Simulation summary

compound, space group, system, functional, remark, result, measured
NaLaCu10, "P6/mmm, hexagonal", -, PET-OMat-S (machine-learned potential), -, GH 36.74 GPa; E_VRH 97.26 GPa; elastic modulus C11 128.1 GPa; elastic modulus C12 63.05 GPa; elastic modulus C13 72.05 GPa; elastic modulus C33 166.4 GPa, -
ordered W0.5Mo0.5N, "Pmm2, orthorhombic", -, PET-OMat-S (machine-learned potential), -, GH 133.5 GPa; E_VRH 355.7 GPa, -
Ba4Mg2P3Cl3, C2/m, -, SevenNet-l3i5 (machine-learned potential), -, GH 10.76 GPa; E_VRH 28.55 GPa, -
rock-salt CdTe, -, -, CHGNet 0.3.0 (machine-learned potential), -, GH 3.10 GPa; E_VRH 9.10 GPa; elastic modulus C11 48.79 GPa; elastic modulus C12 48.27 GPa; elastic modulus C44 9.10 GPa; Hill-averaged Poisson ratio 0.469, "CdTe (F-43m): shear modulus 14.2 GPa; CdTe (zincblende, F-43m): Young's modulus 37 GPa, Poisson's ratio 0.41"
diamond cubic Si, "Fd-3m, cubic", -, DFT (LDA), -, GH 62.32 GPa; E_VRH 153.7 GPa; elastic modulus C11 159.2 GPa; elastic modulus C12 64.27 GPa; elastic modulus C44 74.78 GPa, "shear modulus 63.7 GPa (diamond cubic, 300 K, square root of c44(c11-c12)/2 from single-crystal constants), Young's modulus 160 GPa (298 K), C11 166 GPa (single crystal, 300 K), C12 63.5 GPa (single crystal, fitted to measured unstressed surface wave velocities, acoustic microscopy SAW velocities), C44 79.6 GPa (single crystal, 298 K, adiabatic)"
CoRh, C2/m, -, MACE-MPA-0 (machine-learned potential), -, GH 111.5 GPa; E_VRH 286.1 GPa; Hill-averaged Poisson ratio 0.283; polycrystalline longitudinal sound velocity 5.941 km s⁻¹; isotropic aggregate VS 3.268 km s⁻¹; ΘD (elastic) 462.7 K, -
ordered InSb0.25As0.75, "P-43m, cubic", -, DFT-PBEsol, -, GH 24.09 GPa; E_VRH 62.56 GPa; elastic modulus C11 73.00 GPa; elastic modulus C12 41.19 GPa; elastic modulus C44 31.81 GPa; Hill-averaged Poisson ratio 0.299, -
B3 AlP, -, -, AM05, -, GH 46.09 GPa; E_VRH 116.8 GPa; elastic modulus C11 125.8 GPa; elastic modulus C12 62.63 GPa; elastic modulus C44 59.38 GPa, -
ZrFeH2, Cmcm, -, MACE-MPA-0 (machine-learned potential), -, GH 51.80 GPa; E_VRH 140.9 GPa; ω_max(Γ) of the simulation cell 1414 cm^-1; Hill-averaged Poisson ratio 0.360; polycrystalline longitudinal sound velocity 5.875 km s⁻¹; isotropic aggregate VS 2.750 km s⁻¹, -
ZrNbF6, "Fm-3m, cubic", -, MACE-MPA-0 (machine-learned potential), -, GH 21.82 GPa; E_VRH 59.83 GPa; elastic modulus C11 192.9 GPa; elastic modulus C12 19.72 GPa; elastic modulus C44 4.06 GPa; ω_max(Γ) of the simulation cell 475.1 cm^-1, -
KBa4Bi3O, "I4/mcm, tetragonal", -, r2SCAN+D3(BJ)-ATM, -, GH 17.83 GPa; E_VRH 43.72 GPa; elastic modulus C11 51.29 GPa; elastic modulus C12 11.53 GPa; elastic modulus C13 16.65 GPa, -
diamond-cubic Ge, "Fd-3m, cubic", -, GFN1-xTB (tight binding), -, GH 33.75 GPa; E_VRH 87.14 GPa; elastic modulus C11 104.9 GPa; elastic modulus C12 51.69 GPa; elastic modulus C44 39.58 GPa; Hill-averaged Poisson ratio 0.291, "shear modulus 53.82 GPa (298 K, quasi-isotropic), Young's modulus 131.6 GPa (isotropic aggregate from single-crystal elastic constants), C11 129 GPa (single crystal, 300 K), C12 48.3 GPa (single crystal, 298 K, adiabatic), C44 66.8 GPa (single crystal, 298 K), Poisson's ratio 0.207 (isotropic average of measured elastic constants)"
NiO, "Fm-3m, cubic", -, DFT (r2SCAN), not the ground state, GH 99.15 GPa; E_VRH 257.9 GPa; elastic modulus C12 130.8 GPa; elastic modulus C44 83.84 GPa; largest local spin magnetic moment μ_spin 1.694 μ_B; isotropic aggregate VS 3.833 km s⁻¹, "shear modulus 90.8 GPa (at 298 K, from the elastic constants), Young's modulus 231.9 GPa (single crystal, 298 K), C12 125 GPa (NaCl-type, 296 K), C44 110 GPa, ordered moment 2 μB (rock salt, for Ni), transverse speed of sound 3.65 km/s (298 K)"
Y3InN4, "R-3m, rhombohedral", -, SevenNet-0 (machine-learned potential), -, GH 60.65 GPa; E_VRH 159.0 GPa; elastic modulus C11 239.9 GPa; elastic modulus C12 104.0 GPa; elastic modulus C13 82.40 GPa; elastic modulus C33 243.2 GPa, -
GaBNP, "P3m1, trigonal", in the unit cell of InBNP, PET-OMat-S (machine-learned potential), -, GH 48.95 GPa; E_VRH 109.2 GPa; elastic modulus C11 201.7 GPa; elastic modulus C12 21.14 GPa; elastic modulus C13 -8.41 GPa; elastic modulus C33 74.44 GPa, -
Hf2CS2, "I4/mmm, tetragonal", -, PBE+D3(BJ), -, GH 40.30 GPa; E_VRH 99.55 GPa; elastic modulus C11 297.8 GPa; elastic modulus C12 92.23 GPa; elastic modulus C13 8.36 GPa; elastic modulus C33 34.20 GPa, -
AgCuGa, "R3m, rhombohedral", -, PET-OMAD-S (machine-learned potential), -, GH 35.27 GPa; E_VRH 95.52 GPa; elastic modulus C11 149.4 GPa; elastic modulus C12 86.61 GPa; elastic modulus C13 84.44 GPa; elastic modulus C33 174.5 GPa, -
La2YScO6, "Pm, monoclinic", -, DFT-PBE, -, GH 28.30 GPa; E_VRH 72.96 GPa, -
ordered In0.5Ga0.5P0.75Sb0.25, "Pm, monoclinic", -, PET-MAD-S 1.6 (machine-learned potential), -, GH 32.33 GPa; E_VRH 82.49 GPa; Hill-averaged Poisson ratio 0.276; Vickers hardness predicted by an empirical model 4.881 GPa; polycrystalline longitudinal sound velocity 4.627 km s⁻¹; isotropic aggregate VS 2.574 km s⁻¹, -
Co3Pd, P-6m2, -, PET-OMat-S (machine-learned potential), -, GH 81.91 GPa; E_VRH 213.2 GPa; elastic modulus C11 302.5 GPa; elastic modulus C12 135.8 GPa; elastic modulus C13 103.7 GPa; elastic modulus C33 318.7 GPa, -
ordered Sn1.25Ge0.75Pb, "P3m1, trigonal", -, MACE-MPA-0 (machine-learned potential), -, GH 9.36 GPa; E_VRH 25.67 GPa; elastic modulus C11 45.60 GPa; elastic modulus C12 27.31 GPa; elastic modulus C13 26.30 GPa; elastic modulus C33 49.03 GPa, -
Co2Pt3Si10, "I4/mmm, tetragonal", -, SevenNet-l3i5 (machine-learned potential), -, GH 22.64 GPa; E_VRH 64.70 GPa; elastic modulus C11 202.9 GPa; elastic modulus C12 102.4 GPa; elastic modulus C13 144.2 GPa; elastic modulus C33 178.5 GPa, -
HfV3Nb2N6, P3m1, -, MACE-MPA-0 (machine-learned potential), -, GH 80.88 GPa; E_VRH 221.2 GPa; elastic modulus C11 380.0 GPa; elastic modulus C12 199.6 GPa; elastic modulus C13 239.2 GPa; elastic modulus C33 388.3 GPa, -
Ti2RuCu, P4mm, -, PET-OMat-S (machine-learned potential), -, GH 60.89 GPa; E_VRH 161.1 GPa; elastic modulus C11 203.7 GPa; elastic modulus C12 135.5 GPa; elastic modulus C13 119.5 GPa; elastic modulus C33 209.3 GPa, -
TaMoIr3Co3, "Pm, monoclinic", -, MACE-MPA-0 (machine-learned potential), -, GH 134.7 GPa; E_VRH 349.0 GPa, -
spinel ZnAl2S4, -, -, revPBE+D3(BJ), -, GH 44.19 GPa; E_VRH 114.8 GPa; elastic modulus C11 126.0 GPa; elastic modulus C12 79.58 GPa; elastic modulus C44 67.89 GPa, -
TiMoN2, "P-3m1, trigonal", -, PET-OMAD-S (machine-learned potential), -, GH 188.1 GPa; E_VRH 468.0 GPa; elastic modulus C11 499.1 GPa; elastic modulus C12 161.4 GPa; elastic modulus C13 201.7 GPa; elastic modulus C33 644.1 GPa, -
Hg2ZnSe3, "C2, monoclinic", -, PET-OMat-S (machine-learned potential), -, GH 8.50 GPa; E_VRH 21.20 GPa; Hill-averaged Poisson ratio 0.246; polycrystalline longitudinal sound velocity 1.880 km s⁻¹; isotropic aggregate VS 1.091 km s⁻¹; ΘD (elastic) 119.8 K, -
LuGaGe, "Imma, orthorhombic", -, MACE-MPA-0 (machine-learned potential), -, GH 14.38 GPa; E_VRH 40.15 GPa, -
YIn3N4, Pm-3m, -, DFT (LDA), -, GH 110.0 GPa; E_VRH 273.4 GPa; elastic modulus C11 304.9 GPa; elastic modulus C12 113.2 GPa; elastic modulus C44 120.5 GPa; Hill-averaged Poisson ratio 0.243, -
ReNiP, "P-62m, hexagonal", -, PET-OMat-S (machine-learned potential), -, GH 101.0 GPa; E_VRH 267.7 GPa; elastic modulus C11 428.2 GPa; elastic modulus C12 207.0 GPa; elastic modulus C13 161.6 GPa; elastic modulus C33 395.7 GPa, -
ordered In0.5Ga0.5S, "R3m, rhombohedral", -, MACE-MPA-0+D3(BJ) (machine-learned potential), -, GH 23.20 GPa; E_VRH 57.25 GPa; elastic modulus C11 82.83 GPa; elastic modulus C12 28.06 GPa; elastic modulus C13 7.89 GPa; elastic modulus C33 73.20 GPa, -